tetragonal ZnInAlGeN4 in #82
functional: r2SCANh
calculated band gap: 2.69 eV

trigonal SbB3N3 in #147
functional: r2SCAN+rVV10
calculated band gap: 1.12 eV

rhombohedral SnSe in #166
functional: rev-vdW-DF2
calculated band gap: 0.00 eV
experimental value: SnSe (Pnma): band gap = 0.88 eV (polycrystal, 95% dense, UV-Vis-NIR reflectance)

MgMnB4 in Pbam
functional: r2SCAN
calculated band gap: 0.00 eV

orthorhombic K3BaPr4CuSeS8 in #25
functional: HSE06
remark: 4f levels left out
calculated band gap: 0.95 eV

cubic GeBr4 in #215
functional: r2SCAN+rVV10
calculated band gap: 2.59 eV

rhombohedral Mg3W2Mo3N10 in #160
functional: HSE06
calculated band gap: 0.77 eV

tetragonal Ca3Ta2O8 in #88
functional: HSE06
calculated band gap: 5.86 eV